{"formula": "β-MgCl2", "case": "+1.5% isotropic strain within the (0001) plane", "expt.": "unstrained MgCl2 (P-3m1): a = 3.641, c = 5.927 Å (diffraction)", "xc": "r2SCAN+D3(BJ)", "remark": "doubtful", "length of lattice vector c [Å]": 5.776}
{"formula": "ZrCl3", "sg": "P63/mcm", "case": "-0.75% uniaxial strain along [1-100]", "xc": "PBE+D3(BJ)", "E_strained − E_unstrained [meV atom⁻¹]": 0.188, "uniaxial normal stress (compression negative) [GPa]": -0.169}
{"formula": "hexagonal N1 Nb1", "sg": "P63mc", "xc": "MACE-MPA-0 (machine-learned potential)", "total energy with respect to the P63/mmc structure (form 1) [meV atom⁻¹]": 225.0}
{"formula": "orthorhombic La2 Lu1 O7 Ta1", "sg": "Cmmm", "xc": "DFT (PBEsol)", "atomic volume [Å3/atom]": 14}
{"formula": "tetragonal Ba1 Ca1 O6 Ti2", "sg": "P4/mmm", "case": "33% unlike-species pairs, P4/mmm ordering", "xc": "PBE0", "calculated band gap Eg [eV]": 4.0}
{"formula": "trigonal C5 Si3 Ti2", "sg": "P3m1", "case": "pressurized to 10 GPa", "xc": "r2SCAN meta-GGA", "calculated band gap Eg [eV]": 1.4}
{"formula": "rhombohedral Al1 Cu1 O6 Ti2", "sg": "R3", "case": "(0001) in-plane biaxial strain of -2.25%, no out-of-plane cell relaxation", "xc": "PET-MAD-S 1.6 (machine-learned potential)", "E_strained − E_unstrained [meV atom⁻¹]": 18.06, "average in-plane normal stress (+ tensile, − compressive) [GPa]": -13.64}
{"formula": "Bi4 Ge1 Sn1 Te8", "case": "two-dimensional crystal, strained +1.2% along both in-plane axes", "xc": "DFT (PBEsol)", "E_vac − E_CBM [eV]": 4.5}
{"formula": "tetragonal Br1 Fe1 In1 P1", "sg": "P4mm", "case": "cell parameters taken from InScPBr", "xc": "rev-vdW-DF2", "calculated band gap Eg [eV]": 0.0}
{"formula": "BaCO3", "sg": "C2/m", "xc": "SevenNet-l3i5 (machine-learned potential)", "E − E(Pnma) [meV atom⁻¹]": 25.21}
{"formula": "orthorhombic Cr2 Ge6 Ti1", "sg": "C222", "case": "(001) in-plane biaxial strain of -4.5%, no out-of-plane cell relaxation", "xc": "DFT (PBE)", "magnetic moment per atom [μB/atom]": 0.2}
{"formula": "cubic NaTaO3", "sg": "Pm-3m", "case": "+3% uniaxial deformation along [001], cell otherwise fixed", "xc": "SevenNet-0+D3(BJ) (machine-learned potential)", "E_strained − E_unstrained [meV atom⁻¹]": 13.96, "uniaxial normal stress (compression negative) [GPa]": 11.41}